Relaxed structures from a DFT study of B on Se's site in Sb2Se3 (Pnma)

They can include metastable forms and reference structures, such as a clean host or a free molecule. Learned potentials proposed many of the starting structures, and made any amorphous part.

A periodic cell (BSb48Se71, charge +4, atomic moments summing to 0.5 μB), relaxed in r2SCAN+rVV10:
120
Lattice="0 11.9659 11.609 0 11.9659 -11.609 -12.0115 0 11.609" pbc="T T T"
Se -0.731 10.988 -7.229
Se -0.702 14.895 -7.217
Sb -2.513 12.95 -5.714
Sb -1.643 8.801 -5.52
Sb -6.397 10.957 -3.802
Se -2.502 6.883 -3.519
Se -2.384 11.268 -3.522
Se -2.643 14.586 -3.473
B -2.199 12.946 -2.546
Se -8.562 10.955 -2.204
Sb -0.289 6.869 -1.993
Sb -0.284 2.921 -1.871
Sb -0.302 18.986 -1.883
Se -5.352 8.947 -1.498
Sb -0.023 10.791 -1.532
Se -5.4 12.953 -1.465
Se -5.329 16.962 -1.439
Se -1.521 8.844 -0.654
Se -1.514 12.845 -0.706
Se -1.51 4.915 -0.592
Se -1.467 16.987 -0.633
Se -1.532 20.98 -0.564
Sb -7.752 8.967 -0.498
Sb -7.73 12.922 -0.337
Sb -4.262 6.981 0.466
Sb -4.266 10.969 0.472
Sb -4.26 14.947 0.464
Sb -4.23 18.925 0.513
Se -10.489 10.967 0.66
Se -6.656 10.95 1.522
Se -6.626 14.93 1.53
Se -6.609 6.966 1.584
Se -6.571 18.957 1.677
Sb -11.712 12.941 2
Se -3.437 4.983 2.275
Se -3.448 8.993 2.274
Se -3.458 12.935 2.281
Se -3.432 16.876 2.286
Se -3.41 20.939 2.302
Se -9.504 12.935 3.529
Se -9.533 16.839 3.624
Sb -5.647 5.078 3.719
Se -9.546 9.049 3.669
Sb -5.632 20.818 3.703
Sb -5.605 8.992 3.845
Sb -5.634 12.929 3.847
Sb -5.615 16.905 3.832
Se -0.602 14.919 4.245
Se -0.598 10.944 4.261
Se -0.669 6.922 4.417
Se -0.667 18.929 4.419
Se -4.595 2.957 5.209
Se -4.466 6.992 5.206
Se -4.449 10.967 5.248
Se -4.467 14.897 5.249
Se -4.477 18.899 5.21
Sb -10.305 10.972 5.313
Sb -10.277 14.951 5.315
Se -4.56 23.041 5.253
Sb -10.262 6.957 5.543
Sb -10.253 18.918 5.493
Sb -1.647 5.087 6.106
Sb -1.759 12.919 6.345
Se -7.554 4.98 6.437
Se -7.552 8.958 6.449
Sb -1.816 8.972 6.417
Se -7.552 16.889 6.44
Sb -1.832 16.874 6.416
Se -7.544 20.918 6.438
Se -7.628 0.996 6.497
Se -7.561 12.914 6.468
Se -11.366 4.893 7.283
Se -11.387 8.93 7.331
Se -11.365 16.944 7.294
Sb -6.3 14.911 7.701
Sb -6.383 2.969 7.794
Sb -6.363 6.956 7.783
Sb -6.326 10.931 7.763
Sb -6.375 18.918 7.794
Se -2.483 7.012 8.104
Se -2.501 10.981 8.151
Se -2.504 14.877 8.153
Se -8.549 2.996 9.41
Se -8.535 6.967 9.367
Se -8.5 10.934 9.406
Se -8.472 14.916 9.401
Se -8.546 18.919 9.355
Sb -0.286 10.975 9.746
Sb -11.557 15.423 10.029
Se -5.329 8.932 10.183
Se -5.346 12.933 10.191
Se -5.347 16.953 10.156
Se -1.548 12.935 11.042
Sb -7.752 4.935 11.109
Sb -7.732 8.964 11.168
Sb -7.73 12.935 11.203
Sb -7.74 16.931 11.173
Sb -4.278 10.962 12.073
Sb -4.271 14.96 12.07
Se -10.486 2.932 12.261
Se -10.441 6.827 12.294
Se -10.525 10.831 12.329
Se -10.431 19.053 12.319
Se -10.464 15.032 12.417
Se -6.646 14.978 13.133
Se -6.644 10.912 13.16
Sb -11.726 4.895 13.567
Sb -11.654 8.826 13.628
Sb -11.724 20.99 13.603
Sb -11.651 17.055 13.651
Se -3.547 12.962 13.915
Sb -11.857 12.943 14.051
Se -9.5 12.933 15.137
Se -9.516 8.874 15.196
Se -9.514 17.016 15.23
Sb -5.773 12.969 15.392
Sb -10.251 10.91 17.029
Sb -10.239 14.93 16.997
Se -11.342 8.998 18.877
Se -11.332 12.929 18.874

A periodic cell (BSb24Se35, charge +5), relaxed in HSE06:
60
Lattice="0 0 -11.609 0 -11.9659 0 -12.0115 0 0" pbc="T T T"
Sb -4.265 -8.925 -11.215
Sb -4.223 -4.929 -11.219
Sb -4.235 -0.991 -11.196
Se -10.472 -8.882 -10.922
Se -10.373 -4.999 -10.921
Se -10.555 -1.08 -10.872
Se -6.575 -8.913 -10.091
Se -6.577 -1.001 -10.14
Se -6.473 -4.951 -9.936
Sb -11.712 -6.912 -9.719
Sb -11.723 -3.089 -9.684
Se -3.314 -6.974 -9.455
Se -3.483 -10.948 -9.351
Se -3.345 -2.909 -9.413
Sb -11.837 -11.16 -9.262
Se -9.511 -10.961 -8.167
Se -9.595 -7.019 -8.017
Sb -5.48 -6.793 -8.048
Se -9.582 -3.075 -8.037
Sb -5.696 -10.967 -7.897
Sb -5.468 -2.963 -7.874
Se -0.59 -0.953 -7.398
Se -0.653 -8.983 -7.34
Se -0.651 -5.062 -7.118
Sb -10.227 -8.991 -6.398
Se -4.575 -9.03 -6.43
Se -4.383 -4.906 -6.447
Sb -10.208 -1.146 -6.382
Se -4.532 -0.849 -6.335
Sb -10.185 -5.065 -6.007
Sb -2.526 -10.704 -5.946
Sb -1.718 -3.248 -5.469
Sb -1.627 -6.899 -5.404
Se -7.529 -6.994 -5.257
Se -7.545 -3.003 -5.247
Se -7.679 -10.98 -5.113
Se -11.358 -2.962 -4.398
Se -11.31 -7.023 -4.32
Sb -6.426 -5 -3.891
Sb -6.422 -0.994 -3.898
Sb -6.448 -9.003 -3.849
Se -2.651 -9.3 -3.65
Se -2.403 -4.991 -3.575
Se -2.054 -0.61 -3.615
B -2.082 -10.891 -2.733
Se -8.519 -4.975 -2.261
Se -8.522 -8.931 -2.177
Se -8.519 -0.999 -2.179
Sb -0.174 -4.978 -2.082
Sb -11.999 -1.123 -1.73
Se -5.368 -10.933 -1.512
Sb -11.805 -8.805 -1.548
Se -5.314 -6.927 -1.466
Se -5.326 -2.993 -1.467
Se -1.446 -10.863 -0.854
Se -1.408 -6.936 -0.73
Se -1.44 -3.008 -0.734
Sb -7.704 -6.991 -0.496
Sb -7.718 -2.964 -0.526
Sb -7.653 -10.99 -0.377

A periodic cell (BSb24Se35, charge +4, net moment 1 μB), relaxed in HSE06 with forces of up to 0.19 eV/Å left:
60
Lattice="0 0 -11.609 0 -11.9659 0 -12.0115 0 0" pbc="T T T"
Sb -4.36 -8.943 -11.126
Sb -4.325 -4.996 -11.068
Sb -4.319 -0.936 -11.069
Se -10.63 -5.019 -10.909
Se -10.624 -1.034 -10.915
Se -10.555 -9.031 -10.818
Se -6.674 -4.944 -10.051
Se -6.688 -8.958 -10.043
Se -6.653 -1.024 -10.032
Sb -11.836 -3.02 -9.73
Sb -11.798 -11.03 -9.454
Sb -11.809 -6.997 -9.471
Se -3.513 -10.941 -9.333
Se -3.523 -6.963 -9.325
Se -3.468 -2.985 -9.333
Se -9.517 -6.91 -8.15
Se -9.519 -11.132 -8.132
Se -9.765 -3.035 -7.956
Sb -5.576 -2.953 -7.775
Sb -5.633 -10.918 -7.715
Sb -5.637 -6.961 -7.695
Se -0.653 -9.017 -7.218
Se -0.762 -5.027 -7.243
Se -0.774 -1.033 -7.218
Sb -9.292 -9.035 -6.52
Se -4.515 -8.938 -6.333
Se -4.53 -4.974 -6.318
Se -4.514 -0.929 -6.344
Sb -10.362 -5.051 -6.182
Sb -10.38 -1.092 -6.143
Sb -1.911 -11.242 -5.625
B -11.422 -9.016 -5.641
Sb -1.911 -6.764 -5.635
Sb -1.888 -3.027 -5.159
Se -7.607 -10.953 -5.143
Se -7.626 -7.04 -5.13
Se -7.608 -3.006 -5.112
Se -11.608 -10.707 -4.491
Se -11.598 -7.309 -4.515
Se -11.441 -3.037 -4.306
Sb -6.463 -8.991 -3.751
Sb -6.546 -4.945 -3.652
Sb -6.55 -1.082 -3.626
Se -2.481 -5.071 -3.533
Se -2.486 -0.981 -3.541
Se -8.578 -8.978 -2.127
Se -8.661 -4.995 -2.114
Se -8.664 -0.979 -2.108
Sb -0.337 -5.033 -1.893
Sb -0.342 -0.965 -1.909
Sb -0.011 -8.975 -1.45
Se -5.505 -2.987 -1.543
Se -5.44 -10.977 -1.415
Se -5.445 -6.949 -1.422
Se -1.609 -10.891 -0.721
Se -1.554 -2.997 -0.704
Se -1.579 -7.046 -0.637
Sb -7.777 -10.958 -0.352
Sb -7.779 -6.983 -0.349
Sb -7.801 -3 -0.344

A periodic cell (BSb24Se35, charge +3), relaxed in HSE06 with forces of up to 0.14 eV/Å left:
60
Lattice="0 0 -11.609 0 -11.9659 0 -12.0115 0 0" pbc="T T T"
Sb -4.347 -8.96 -11.053
Sb -4.349 -4.971 -11.071
Sb -4.343 -0.972 -11.051
Se -10.66 -5.013 -10.943
Se -10.662 -1.021 -10.95
Se -10.595 -9.024 -10.822
Se -6.69 -8.96 -10.006
Se -6.675 -4.997 -9.996
Se -6.659 -0.987 -9.969
Sb -11.835 -3.014 -9.744
Sb -11.868 -11.021 -9.478
Sb -11.851 -6.991 -9.472
Se -3.533 -10.942 -9.263
Se -3.532 -6.982 -9.271
Se -3.505 -2.995 -9.303
Se -9.57 -11.157 -8.197
Se -9.544 -6.869 -8.193
Se -9.777 -3.019 -7.99
Sb -5.661 -10.918 -7.657
Sb -5.645 -6.976 -7.664
Sb -5.626 -2.968 -7.739
Se -0.641 -9.005 -7.29
Se -0.759 -5.009 -7.261
Se -0.781 -1.025 -7.247
Sb -9.166 -9.028 -6.66
Se -4.548 -4.967 -6.305
Se -4.539 -0.961 -6.32
Se -4.543 -8.945 -6.249
Sb -10.353 -5.049 -6.199
Sb -10.372 -1.033 -6.187
B -11.286 -9.005 -5.789
Sb -1.888 -11.195 -5.672
Sb -1.883 -6.787 -5.677
Sb -1.885 -3.016 -5.167
Se -7.599 -11.061 -5.065
Se -7.639 -3.021 -5.091
Se -7.614 -6.975 -5.039
Se -11.563 -10.68 -4.586
Se -11.546 -7.319 -4.609
Se -11.443 -3.021 -4.321
Sb -6.49 -9.014 -3.714
Sb -6.507 -4.966 -3.655
Sb -6.505 -1.092 -3.665
Se -2.468 -5.089 -3.568
Se -2.475 -0.943 -3.575
Se -8.6 -8.994 -2.099
Se -8.612 -4.971 -2.077
Se -8.603 -1.023 -2.077
Sb -0.336 -5.022 -1.916
Sb -0.34 -0.954 -1.939
Sb -0.031 -8.958 -1.468
Se -5.435 -10.975 -1.387
Se -5.444 -6.975 -1.403
Se -5.455 -2.994 -1.344
Se -1.636 -10.873 -0.766
Se -1.605 -7.036 -0.671
Se -1.571 -2.985 -0.748
Sb -7.77 -10.983 -0.329
Sb -7.768 -6.992 -0.318
Sb -7.804 -3.009 -0.288

A periodic cell (BSb24Se35, charge +2, net moment 1 μB), relaxed in HSE06:
60
Lattice="0 0 -11.609 0 -11.9659 0 -12.0115 0 0" pbc="T T T"
Sb -4.298 -9.05 -11.23
Sb -4.309 -5.061 -11.245
Sb -4.345 -1.051 -11.226
Se -10.59 -8.965 -10.995
Se -10.452 -4.96 -10.978
Se -10.566 -1.085 -10.973
Se -6.636 -9.052 -10.178
Se -6.654 -5.075 -10.201
Se -6.677 -1.094 -10.15
Sb -11.73 -3.037 -9.671
Sb -11.77 -6.986 -9.571
Sb -11.848 -11.003 -9.467
Se -3.475 -7.056 -9.462
Se -3.491 -3.077 -9.458
Se -3.488 -11.035 -9.447
Se -9.49 -10.968 -8.342
Se -9.512 -6.996 -8.183
Se -9.522 -3.064 -8.115
Sb -5.582 -11.027 -7.8
Sb -5.57 -7.046 -7.81
Sb -5.564 -3.03 -7.825
Se -0.611 -8.984 -7.586
Se -0.574 -0.921 -7.429
Se -0.656 -5.042 -7.238
Sb -10.239 -8.975 -6.619
Se -4.429 -5.044 -6.47
Sb -10.188 -1.082 -6.512
Se -4.434 -1.049 -6.477
Se -4.447 -9.023 -6.445
Sb -10.294 -4.934 -6.157
Sb -1.693 -2.8 -5.428
Se -7.599 -11.089 -5.276
Se -7.583 -7.084 -5.269
Sb -1.746 -6.722 -5.35
Se -7.545 -3.104 -5.239
Sb -1.014 -10.816 -4.465
Se -11.258 -2.899 -4.535
Se -11.373 -7.047 -4.405
Sb -6.436 -9.087 -4.008
Sb -6.426 -5.097 -3.85
Sb -6.442 -1.093 -3.874
Se -2.354 -4.787 -3.623
Se -2.325 -0.925 -3.582
Se -2.581 -9.067 -3.417
B -1.103 -9.926 -2.341
Se -8.562 -9.095 -2.29
Se -8.556 -5.086 -2.293
Se -8.56 -1.078 -2.286
Sb -0.184 -4.805 -1.89
Sb -11.583 -8.339 -1.771
Sb -0.204 -0.997 -1.691
Se -5.399 -7.064 -1.565
Se -5.397 -3.08 -1.586
Se -5.418 -11.057 -1.53
Se -1.438 -6.768 -0.785
Se -1.592 -10.995 -0.73
Se -1.547 -2.964 -0.623
Sb -7.751 -11.114 -0.464
Sb -7.729 -7.093 -0.473
Sb -7.751 -3.122 -0.517

A periodic cell (BSb24Se35, charge +1), relaxed in HSE06:
60
Lattice="0 0 -11.609 0 -11.9659 0 -12.0115 0 0" pbc="T T T"
Sb -4.295 -9.049 -11.235
Sb -4.318 -5.057 -11.239
Sb -4.325 -1.052 -11.236
Se -10.469 -4.968 -10.951
Se -10.557 -1.081 -11.005
Se -10.585 -9.01 -10.944
Se -6.634 -9.049 -10.193
Se -6.677 -5.08 -10.216
Se -6.656 -1.106 -10.163
Sb -11.717 -3.015 -9.644
Sb -11.846 -11.006 -9.528
Se -3.494 -11.036 -9.455
Se -3.488 -7.051 -9.463
Sb -11.772 -6.997 -9.533
Se -3.486 -3.085 -9.452
Se -9.517 -11.008 -8.328
Se -9.506 -7.027 -8.163
Se -9.518 -3.019 -8.115
Sb -5.574 -3.032 -7.851
Sb -5.593 -11.025 -7.825
Sb -5.583 -7.045 -7.812
Se -0.636 -9.009 -7.594
Se -0.598 -0.946 -7.378
Se -0.652 -5.019 -7.284
Sb -10.284 -8.973 -6.588
Se -4.426 -9.024 -6.489
Se -4.441 -5.045 -6.478
Sb -10.204 -1.073 -6.503
Se -4.44 -1.051 -6.501
Sb -10.318 -4.976 -6.146
Sb -1.755 -6.748 -5.371
Sb -1.667 -2.783 -5.436
Se -7.568 -11.083 -5.277
Se -7.556 -7.111 -5.25
Se -7.543 -3.11 -5.241
Se -11.359 -7.04 -4.517
Se -11.263 -2.959 -4.503
Sb -0.878 -10.766 -4.387
Sb -6.367 -9.105 -3.994
Sb -6.413 -5.099 -3.856
Sb -6.429 -1.104 -3.894
Se -2.357 -4.845 -3.625
Se -2.29 -0.86 -3.621
Se -2.504 -9.041 -3.42
B -0.999 -9.825 -2.267
Se -8.489 -9.121 -2.324
Se -8.552 -5.088 -2.307
Se -8.545 -1.071 -2.304
Sb -0.243 -4.872 -1.827
Sb -11.538 -8.201 -1.678
Sb -0.208 -0.988 -1.693
Se -5.391 -7.059 -1.571
Se -5.397 -3.076 -1.599
Se -5.383 -11.07 -1.534
Se -1.583 -10.987 -0.728
Se -1.521 -6.79 -0.661
Se -1.564 -2.95 -0.639
Sb -7.739 -11.088 -0.51
Sb -7.741 -7.099 -0.522
Sb -7.741 -3.111 -0.516

A periodic cell (BSb24Se35, net moment 1 μB), relaxed in HSE06 with forces of up to 0.16 eV/Å left:
60
Lattice="0 0 -11.609 0 -11.9659 0 -12.0115 0 0" pbc="T T T"
Sb -4.311 -9.008 -11.284
Sb -4.346 -1.027 -11.251
Sb -4.333 -5.02 -11.236
Se -10.579 -9.072 -10.972
Se -10.564 -1.04 -11.002
Se -10.502 -4.973 -10.93
Se -6.642 -9.025 -10.21
Se -6.707 -5.057 -10.234
Se -6.683 -1.077 -10.184
Sb -11.871 -11.001 -9.588
Se -3.497 -11.015 -9.491
Sb -11.788 -6.987 -9.477
Se -3.508 -7.021 -9.479
Sb -11.719 -3.057 -9.539
Se -3.538 -3.061 -9.454
Se -9.582 -11.027 -8.298
Se -9.509 -7.118 -8.172
Se -9.497 -2.981 -8.112
Sb -5.58 -11.001 -7.842
Sb -5.593 -7.018 -7.825
Sb -5.627 -3.023 -7.833
Se -0.678 -9.029 -7.585
Se -0.605 -5.042 -7.458
Se -0.616 -0.98 -7.383
Sb -10.342 -9.054 -6.584
Se -4.438 -8.991 -6.51
Se -4.473 -5.01 -6.486
Se -4.455 -1.05 -6.508
Sb -10.252 -1.104 -6.412
Sb -10.363 -5.051 -6.223
Sb -1.67 -2.792 -5.491
Se -7.55 -11.062 -5.294
Se -7.553 -7.093 -5.247
Se -7.564 -3.084 -5.241
Sb -1.895 -7.026 -5.024
Se -11.279 -3.045 -4.556
Se -11.395 -7.008 -4.48
Sb -0.179 -11.004 -4.239
Sb -6.375 -9.081 -3.962
Sb -6.432 -5.082 -3.859
Sb -6.439 -1.085 -3.898
Se -2.114 -0.74 -3.838
Se -2.425 -4.848 -3.566
Se -2.573 -8.934 -3.338
B -0.928 -9.806 -2.424
Se -8.498 -9.096 -2.33
Se -8.57 -5.068 -2.304
Se -8.554 -1.048 -2.311
Sb -0.34 -4.843 -1.806
Sb -11.538 -8.161 -1.652
Se -5.429 -7.048 -1.572
Se -5.433 -3.053 -1.583
Sb -0.158 -1.024 -1.649
Se -5.396 -11.037 -1.548
Se -1.569 -10.959 -0.862
Se -1.534 -6.797 -0.618
Se -1.649 -2.919 -0.616
Sb -7.764 -11.063 -0.511
Sb -7.782 -7.065 -0.508
Sb -7.78 -3.088 -0.501

A periodic cell (BSb24Se35, charge -1), relaxed in HSE06 with forces of up to 0.15 eV/Å left:
60
Lattice="0 0 -11.609 0 -11.9659 0 -12.0115 0 0" pbc="T T T"
Sb -4.315 -8.988 -11.32
Sb -4.329 -4.976 -11.268
Sb -4.34 -1.008 -11.262
Se -10.57 -9.063 -10.962
Se -10.501 -4.978 -10.951
Se -10.535 -1.055 -11.018
Se -6.649 -9.015 -10.24
Se -6.716 -5.046 -10.245
Se -6.688 -1.053 -10.206
Sb -11.772 -11.076 -9.606
Se -3.51 -10.995 -9.506
Se -3.524 -7.02 -9.495
Sb -11.708 -3.011 -9.533
Se -3.576 -3.04 -9.459
Sb -11.799 -7.069 -9.43
Se -9.592 -11.015 -8.168
Se -9.553 -7.149 -8.093
Se -9.473 -3.053 -8.114
Sb -5.605 -10.995 -7.877
Sb -5.624 -7.002 -7.867
Sb -5.672 -3.01 -7.85
Se -0.754 -9.018 -7.582
Se -0.609 -5.042 -7.424
Se -0.575 -1.033 -7.396
Se -4.488 -8.976 -6.524
Se -4.499 -5 -6.523
Se -4.48 -1.037 -6.531
Sb -10.531 -9.138 -6.375
Sb -10.308 -5.112 -6.327
Sb -10.263 -1.179 -6.324
Sb -1.652 -2.895 -5.442
Se -7.566 -11.062 -5.296
Se -7.561 -7.067 -5.251
Se -7.558 -3.079 -5.237
Sb -1.937 -6.995 -4.985
Se -11.428 -7.021 -4.468
Se -11.264 -3.071 -4.524
Sb -11.891 -11.066 -4.152
Sb -6.378 -9.072 -3.996
Sb -6.405 -5.075 -3.869
Sb -6.437 -1.075 -3.905
Se -2.028 -0.665 -3.948
Se -2.419 -4.83 -3.527
Se -2.598 -8.892 -3.276
B -0.923 -9.746 -2.524
Se -8.515 -9.079 -2.357
Se -8.559 -5.047 -2.322
Se -8.556 -1.054 -2.32
Sb -0.184 -1.048 -1.901
Sb -11.52 -8.113 -1.685
Se -5.414 -11.025 -1.567
Se -5.44 -7.035 -1.588
Sb -0.256 -4.786 -1.574
Se -5.439 -3.046 -1.582
Se -1.483 -10.955 -0.957
Se -1.53 -6.798 -0.602
Sb -7.781 -11.057 -0.524
Sb -7.8 -7.05 -0.528
Sb -7.8 -3.086 -0.508
Se -1.702 -2.936 -0.503

A periodic cell (BSb24Se35, charge -2, net moment 1 μB), relaxed in HSE06:
60
Lattice="0 0 -11.609 0 -11.9659 0 -12.0115 0 0" pbc="T T T"
Sb -4.299 -8.989 -11.328
Sb -4.331 -4.969 -11.289
Sb -4.334 -1.002 -11.298
Se -10.501 -9.095 -10.962
Se -10.445 -4.881 -11.003
Se -10.511 -1.006 -11.019
Se -6.649 -9.015 -10.262
Se -6.712 -5.043 -10.257
Se -6.681 -1.044 -10.224
Sb -11.68 -11.102 -9.534
Se -3.508 -10.991 -9.518
Se -3.535 -7.006 -9.51
Se -3.585 -3.036 -9.477
Sb -11.662 -2.925 -9.543
Sb -11.74 -7.1 -9.307
Se -9.433 -6.977 -8.182
Se -9.472 -2.973 -8.077
Se -9.573 -11.012 -8.033
Sb -5.622 -10.985 -7.903
Sb -5.645 -7.012 -7.894
Sb -5.691 -3.002 -7.882
Se -0.588 -8.953 -7.484
Se -0.55 -5.058 -7.488
Se -0.636 -1.011 -7.405
Se -4.466 -8.973 -6.562
Se -4.521 -5.002 -6.568
Se -4.496 -1.029 -6.578
Sb -10.229 -5.088 -6.441
Sb -10.414 -1.15 -6.197
Sb -10.438 -9.137 -6.083
Se -7.52 -11.043 -5.295
Sb -1.868 -3.029 -5.282
Se -7.538 -7.061 -5.242
Se -7.55 -3.074 -5.228
Sb -1.894 -7.016 -5.066
Se -11.416 -3.087 -4.491
Se -11.413 -6.964 -4.444
Sb -11.831 -10.926 -4.302
Sb -6.337 -9.062 -3.987
Sb -6.37 -5.066 -3.896
Sb -6.41 -1.076 -3.893
Se -2.563 -1.112 -3.669
Se -2.499 -4.948 -3.526
Se -2.553 -8.91 -3.37
B -0.865 -9.739 -2.595
Se -8.482 -9.074 -2.37
Se -8.527 -5.046 -2.341
Se -8.56 -1.043 -2.34
Sb -0.482 -1.147 -2.095
Sb -11.502 -8.111 -1.671
Se -5.41 -11.028 -1.569
Se -5.426 -7.035 -1.596
Se -5.431 -3.019 -1.595
Sb -0.128 -4.816 -1.481
Se -1.497 -10.94 -1.057
Se -1.514 -6.804 -0.609
Sb -7.794 -11.064 -0.531
Sb -7.797 -7.06 -0.543
Sb -7.807 -3.087 -0.524
Se -1.646 -2.924 -0.477

A periodic cell (BSb24Se35, charge -3), relaxed in HSE06:
60
Lattice="0 0 -11.609 0 -11.9659 0 -12.0115 0 0" pbc="T T T"
Sb -4.12 -4.799 -11.259
Sb -4.233 -8.87 -11.212
Sb -4.248 -0.905 -11.223
Se -10.494 -5.09 -11.073
Se -10.397 -9.082 -10.968
Se -10.422 -1.02 -10.934
Se -6.603 -4.983 -10.208
Se -6.604 -0.963 -10.16
Se -6.592 -8.952 -10.148
Sb -11.51 -3.039 -9.564
Sb -11.499 -11.043 -9.511
Sb -11.443 -7.052 -9.543
Se -3.463 -10.929 -9.415
Se -3.481 -6.938 -9.4
Se -3.551 -2.957 -9.384
Se -9.407 -3.091 -8.06
Se -9.397 -7.057 -8.002
Sb -5.6 -10.918 -7.852
Sb -5.632 -6.936 -7.878
Se -9.558 -10.968 -7.809
Sb -5.704 -2.957 -7.823
Se -0.566 -5.052 -7.34
Se -0.653 -1.093 -7.349
Se -0.546 -8.999 -7.137
Se -4.507 -8.905 -6.496
Sb -10.155 -5.037 -6.451
Se -4.52 -4.932 -6.49
Se -4.512 -0.991 -6.503
Sb -10.569 -0.755 -5.861
Sb -1.775 -10.956 -5.483
Sb -10.54 -9.359 -5.518
Sb -1.723 -7.01 -5.39
Sb -1.738 -3.014 -5.315
Se -7.527 -11.013 -5.183
Se -7.549 -6.984 -5.135
Se -7.57 -3.034 -5.143
B -11.732 -11.13 -4.568
Se -11.439 -6.986 -4.267
Se -11.414 -3.054 -4.303
Sb -6.403 -8.981 -3.795
Sb -6.365 -5.01 -3.834
Sb -6.407 -1.022 -3.84
Se -2.522 -8.992 -3.641
Se -2.555 -5.011 -3.586
Se -2.463 -1.031 -3.595
Sb -0.078 -0.449 -2.652
Se -8.529 -8.99 -2.249
Se -8.472 -4.979 -2.209
Se -8.505 -1 -2.235
Sb -0.428 -8.919 -2.02
Sb -0.518 -4.921 -1.841
Se -5.373 -10.954 -1.497
Se -5.379 -7.003 -1.529
Se -5.365 -2.958 -1.455
Se -1.448 -10.94 -0.781
Se -1.583 -7.024 -0.615
Sb -7.758 -10.978 -0.477
Se -1.691 -3.156 -0.458
Sb -7.701 -6.938 -0.396
Sb -7.719 -3.054 -0.36

A periodic cell (BSb24Se35, charge +5), relaxed in DD-RSH-CAM:
60
Lattice="0 0 -11.609 0 -11.9659 0 -12.0115 0 0" pbc="T T T"
Sb -4.266 -8.93 -11.204
Sb -4.223 -4.934 -11.217
Sb -4.237 -0.978 -11.19
Se -10.49 -8.912 -10.927
Se -10.389 -5.002 -10.92
Se -10.537 -1.073 -10.88
Se -6.586 -8.914 -10.076
Se -6.584 -1 -10.126
Se -6.493 -4.939 -9.97
Sb -11.732 -6.928 -9.718
Sb -11.743 -3.074 -9.691
Se -3.32 -6.971 -9.445
Se -3.349 -2.919 -9.415
Sb -11.82 -11.113 -9.281
Se -3.468 -10.941 -9.332
Se -9.497 -10.97 -8.159
Se -9.589 -7.009 -8.03
Sb -5.493 -6.831 -8.016
Se -9.591 -3.065 -8.033
Sb -5.707 -10.953 -7.899
Sb -5.482 -2.97 -7.874
Se -0.621 -0.956 -7.387
Se -0.639 -8.996 -7.336
Se -0.643 -5.061 -7.117
Sb -10.204 -8.975 -6.387
Se -4.579 -9.011 -6.428
Se -4.395 -4.913 -6.433
Sb -10.224 -1.135 -6.367
Se -4.531 -0.849 -6.336
Sb -2.493 -10.761 -5.959
Sb -10.169 -5.056 -6.035
Sb -1.717 -3.24 -5.469
Sb -1.631 -6.904 -5.392
Se -7.53 -6.993 -5.255
Se -7.533 -3.004 -5.254
Se -7.66 -10.984 -5.143
Se -11.358 -2.972 -4.377
Se -11.305 -7.029 -4.31
Sb -6.436 -9.006 -3.852
Sb -6.406 -5.002 -3.882
Sb -6.41 -1 -3.895
Se -2.651 -9.287 -3.654
Se -2.401 -4.998 -3.564
Se -2.028 -0.591 -3.648
B -2.1 -10.883 -2.727
Se -8.524 -4.973 -2.262
Se -8.534 -8.936 -2.186
Se -8.525 -0.994 -2.189
Sb -0.159 -4.978 -2.08
Sb -11.966 -1.114 -1.73
Sb -11.822 -8.821 -1.58
Se -5.364 -10.93 -1.513
Se -5.325 -6.936 -1.473
Se -5.325 -2.979 -1.475
Se -1.461 -10.873 -0.839
Se -1.397 -6.949 -0.719
Se -1.426 -2.991 -0.74
Sb -7.715 -6.976 -0.49
Sb -7.716 -2.97 -0.509
Sb -7.671 -10.991 -0.394

A periodic cell (BSb24Se35, charge +4, net moment 1 μB), relaxed in DD-RSH-CAM with forces of up to 0.22 eV/Å left:
60
Lattice="0 0 -11.609 0 -11.9659 0 -12.0115 0 0" pbc="T T T"
Sb -4.352 -8.943 -11.125
Sb -4.319 -4.995 -11.069
Sb -4.313 -0.938 -11.069
Se -10.628 -5.02 -10.918
Se -10.622 -1.033 -10.927
Se -10.547 -9.033 -10.814
Se -6.69 -8.957 -10.037
Se -6.677 -4.948 -10.044
Se -6.656 -1.02 -10.023
Sb -11.843 -3.019 -9.736
Sb -11.81 -11.031 -9.459
Sb -11.819 -6.996 -9.475
Se -3.506 -10.938 -9.326
Se -3.515 -6.965 -9.317
Se -3.461 -2.986 -9.326
Se -9.514 -6.904 -8.161
Se -9.52 -11.141 -8.14
Se -9.761 -3.034 -7.96
Sb -5.586 -2.952 -7.775
Sb -5.644 -10.915 -7.712
Sb -5.646 -6.962 -7.691
Se -0.655 -9.018 -7.22
Se -0.766 -5.02 -7.25
Se -0.78 -1.039 -7.223
Sb -9.285 -9.035 -6.53
Se -4.512 -8.937 -6.318
Se -4.534 -4.972 -6.307
Se -4.515 -0.927 -6.337
Sb -10.358 -5.056 -6.181
Sb -10.376 -1.087 -6.142
Sb -1.923 -11.242 -5.623
B -11.422 -9.015 -5.644
Sb -1.922 -6.763 -5.635
Sb -1.888 -3.027 -5.16
Se -7.607 -10.96 -5.15
Se -7.626 -7.038 -5.135
Se -7.604 -3.006 -5.12
Se -11.603 -10.707 -4.489
Se -11.596 -7.309 -4.514
Se -11.436 -3.039 -4.296
Sb -6.454 -8.993 -3.754
Sb -6.535 -4.947 -3.654
Sb -6.539 -1.079 -3.629
Se -2.487 -5.076 -3.525
Se -2.492 -0.978 -3.533
Se -8.587 -8.977 -2.135
Se -8.666 -4.994 -2.12
Se -8.667 -0.981 -2.114
Sb -0.328 -5.035 -1.887
Sb -0.332 -0.963 -1.905
Sb -0.007 -8.975 -1.459
Se -5.497 -2.988 -1.542
Se -5.437 -10.977 -1.421
Se -5.442 -6.948 -1.429
Se -1.61 -10.889 -0.715
Se -1.556 -2.997 -0.699
Se -1.579 -7.047 -0.626
Sb -7.783 -10.957 -0.352
Sb -7.785 -6.983 -0.35
Sb -7.807 -2.999 -0.342
